Simulation summary

Formula, Symmetry, System, Method, Result, lab value
wurtzite GaN, -, "uniaxially strained by +2.4% along [1-100], zero transverse strain", GGA-PBEsol, lowest optical phonon frequency at Γ (imaginary shown as negative) 138.1 cm-1, -
Al2 Ga2 P1 Sb3, Pm, +2.25% equibiaxial strain in (001), MACE-MPA-0+D3(BJ) (machine-learned potential), elastic strain energy 9.326 meV atom⁻¹; half-trace of the in-plane stress tensor (compression negative) 2.440 GPa, -
Cu1 K1 O1, I4/mmm, -, PW91, mean atomic volume 20.5 Å³ per atom, volume = 19.82 Å³/atom (diffraction)
Ga1 In1 O6 Y2, R3, at 8 GPa, WC, electron effective mass 0.35 m_e, -